Simulation summary

Task: estimate the HSE06 result for Bi2O6PbSr (R3, #146).
Answer: theoretical E_g 3.0 eV

Task: estimate the PBEsol result for NbV4Zr (Cm, #8).
Answer: average volume per atom 15 Å³/atom

Q: What does HSE06 give for BaO8Se2Tl2 (R-3m, #166) (+5.4% shear strain between [0001] and [11-20]) (remark: doubtful: the k-points may have missed a band edge, or a crossing of bands)?
A: The electron effective mass is 0.93 mₑ.

Task: estimate the PBEsol result for Pb3Cd2S5 (I4/mmm).
Answer: theoretical E_g 0.4 eV

Q: What does r²SCAN+D3(BJ) give for SO2 (Aea2)?
A: The a-axis length is 5.851 Å, the lattice parameter c is 5.989 Å, the volumetric mass density is 2.101 g/cm^3 and the mean nearest-neighbour (NN) spacing is 1.438 Å.
When it is measured, a = 6.07, b = 5.94, c = 6.14 Å (143 K, diffraction, on the paper's own axes). When SO2 (phase not stated) is measured, the density is 1.928 g/cm³ (82 K).

Q: What does r2SCAN give for alpha-tungsten monoboride (I4_1/amd, #141)?
A: The electronic DOS in a window of about ±0.2 eV centered on the Fermi energy is 0.285 states/eV per atom.

Task: estimate the r2SCAN result for MgMn2O4 (R3m) (remark: not the ground state).
Answer: average volume per atom 11 Å³/atom
Measurements on MgMn2O4 (I41/amd) find a volume of 10.88 Å³/atom (diffraction).

Q: What does PBEsol+DMFT give for titanium (Pm-3n, #223)?
A: The maximum long-time d-shell magnetic moment in the paramagnetic phase is 0.462 μ_B, the instantaneous d-shell moment (maximum over sites) is 1.722 μ_B and the quasi-particle mass in units of the bare band mass is 1.353.